First-principles data

PbGe2Br6 in C2/m, No. 12 / mBEEF / calculated minimum vertical band gap: 2.770 eV
Cd4ZnSe5 in R3m, No. 160 / DFT (LDA) / calculated minimum vertical band gap: 0.294 eV
CsThS2F(0 1 0) surface in P2_1/m, No. 11, film thickness 4.2 Å / DFT-HSE06 / calculated minimum vertical band gap: 3.663 eV
LuTaO4 in C2/m, No. 12 / DFT-HSE06 / calculated minimum vertical band gap: 6.051 eV
Li2PtBr6 in P-31m, No. 162, sheet, number of layers: 2 / HSE06+D3 / calculated minimum vertical band gap: 3.075 eV
RbTlS in C2/m, (110) surface, 4.2 Å film / DFT (LDA) / calculated minimum vertical band gap: 1.795 eV
Ca3N2(11-20) surface in P-3m1, No. 164, film thickness 9.6 Å / HSEsol / calculated minimum vertical band gap: 1.336 eV [lab value: bulk Ca3N2 (α, anti-bixbyite, Ia-3): band gap 1.55 eV]
ZnSb2 in P21/c / DFT (LDA) / calculated minimum vertical band gap: 0.245 eV
YF3 in P-3c1, (0001) surface, 10.4 Å film / DFT-HSE06 / calculated minimum vertical band gap: 9.281 eV
MgCdZnS3(10-10) surface in P6_3mc, No. 186, film thickness 6.9 Å / DFT-HSE06 / calculated minimum vertical band gap: 1.298 eV
BiAsSe3 in R3m, No. 160, sheet, 1 layer thick / HISS / calculated minimum vertical band gap: 1.768 eV
HgZnTe2(1 1 0) surface in I-42d, No. 122, film thickness 6.7 Å / MS-B86bl / calculated minimum vertical band gap: 1.322 eV
CdZn2Se3(10-10) surface in P31m, No. 157, film thickness 12.2 Å / DFT-HSE06 / calculated minimum vertical band gap: 2.512 eV
FrCuO(1 0 0) surface in Cmcm, No. 63, film thickness 12.2 Å / HISS+SOC / calculated minimum vertical band gap: 2.045 eV
Hf3Zr2S5Se5 in Cm, No. 8, sheet, number of layers: 2 / sX-LDA / calculated minimum vertical band gap: 1.062 eV
BaSrPBr in R3m, No. 160 / DFT (LDA) / calculated minimum vertical band gap: 1.363 eV
SrGeN2 in I-42d, No. 122 / TASK / calculated minimum vertical band gap: 4.277 eV
GeO in Imm2, No. 44, sheet, number of layers: 2 / rVV10 / calculated minimum vertical band gap: 2.672 eV
Pb3Sn2S5(1 0 0) surface in C2/m, No. 12, film thickness 10.6 Å / HLE16 / calculated minimum vertical band gap: 0.988 eV
MgCd2SSe2(11-20) surface in P3m1, No. 156, film thickness 9.7 Å / HISS+SOC / calculated minimum vertical band gap: 1.173 eV
Cd2ZnS3 in Pmn2_1, No. 31 / r2SCAN+D4 / calculated minimum vertical band gap: 1.767 eV
CsVCl6 in C2/m, (010) surface, 10.3 Å film / DFT-HSE06 / calculated minimum vertical band gap: 1.923 eV
SrZn2P2(1 0 0) surface in I4/mmm, No. 139, film thickness 11.7 Å / DFT-PBEsol (remark: doubtful: the gap is so narrow that the bands may be crossed or inverted) / calculated minimum vertical band gap: 0.119 eV [lab value: bulk SrZn2P2 (P-3m1): smallest direct gap 1.89 eV (powder, diffuse reflectance)]
BiGaSe3 in P2_1/m, No. 11 / DFT-PBEsol / calculated minimum vertical band gap: 0.556 eV